Experiment gives HgTe (F-43m) a volume of 34.01 Å³/atom (diffraction). We ran Stillinger-Weber (force field) on wurtzite mercury telluride [P6₃mc] and found that its volume is 33.7 Å³/atom.
We ran HSE06 on Ba₂AlBiO₆ [Fm-3m] and found that its volume is 13.3 Å³/atom.
We ran r²SCAN on Ba₅Bi₂O₂ [C2/m] and found that its volume is 35.0 Å³/atom.
When La₅Nb₂O₁₂ [C2/m] is calculated with MACE-MPA-0 (machine-learned potential), the volume is 15.7 Å³/atom.
When BaSr₂LaIn₄ [I4/mmm] is calculated with HSE06, the volume is 34.3 Å³/atom.
When Ta₂PtGe₂ [C2/m] is calculated with PBEsol, the volume is 16.3 Å³/atom.
When Fe3Si (Fm-3m) is measured, the volume is 11.24 Å³/atom (diffraction). We ran SevenNet-0 (machine-learned potential) on Fe₃Si (triiron silicide) [P6₃/mmc] and found that its volume is 11.1 Å³/atom.
When La2RhSe [R-3m] is calculated with PET-OMat-S (machine-learned potential), the volume is 27.9 Å³/atom.